DFT results

HSE06 hybrid DFT run on AsCl5 in P21/c finished: computed smallest direct gap = 2.864 eV
MACE-MPA-0 (machine-learned potential) run on alpha-cristobalite GeO2 in P41212, -1% biaxial strain in the (001) plane finished: volume = 16 Å³/atom [measured: unstrained GeO2 (P42/mnm): volume 9.21 Å³/atom (diffraction)]
DFT (PBEsol) run on Ge1 N4 Si1 Sn1 in Pm, -2.4% biaxial strain in the (100) plane finished: energy relative to the unstrained cell = 12.62 meV/atom, mean in-plane stress, positive in tension = -6.534 GPa
PET-MAD-S 1.6 (machine-learned potential) run on potassium aluminum tetrafluoride in I-4m2 finished: elastic constant C44 = 8.95 GPa
DFT (PBEsol) run on Cr1 O4 W1 in P-421m, -1.5% biaxial strain in the (110) plane finished: density of states within about 0.4 eV of the Fermi level = 0.165 states/eV per atom, largest spin moment on one atom = 1.225 μB, energy relative to the unstrained cell = 10.31 meV/atom, mean in-plane stress, positive in tension = -10.45 GPa
RPBE run on Cd4SSeTe2 in Pm, at 1.5 GPa finished: electron effective mass = 0.08 m_e
rigid-ion Morse (force field) run on Al1 O4 Sc1 Zn1 in R3m, -1% biaxial strain in the (0001) plane finished: volume = 11 Å³/atom
MACE-MPA-0 (machine-learned potential) run on Al2 Ga3 In1 N6 in P-4m2 finished: shear modulus (Hill average) = 89.04 GPa, Young's modulus (Hill average) = 225.5 GPa, elastic constant C11 = 314.9 GPa, elastic constant C12 = 36.05 GPa, elastic constant C13 = 128.0 GPa, elastic constant C33 = 231.7 GPa
GFN1-xTB (tight binding) run on Ru1 W7 in Im-3m, +1.6% uniaxial strain along [111] finished: energy relative to the unstrained cell = 4.730 meV/atom, uniaxial stress, positive in tension = 5.383 GPa
AM05 run on Al1 As2 Ga4 P3 in R3m finished: hole mass (harmonic mean over directions) = 0.164 m_e
SCAN run on Mg2 O5 Zn3 in Cm finished: computed band gap = 2.0 eV [measured: Zn0.6Mg0.4O (alloy, wurtzite, P63mc): optical gap 4.35 eV (film, 298 K, direct-gap plot, excitonic edge, barrier layer, optical transmittance)]
r2SCAN meta-GGA run on R8 Si in R-3 (remark: doubtful: it includes the strain energy of another functional's geometry) finished: energy relative to the lonsdaleite structure = 176.4 meV/atom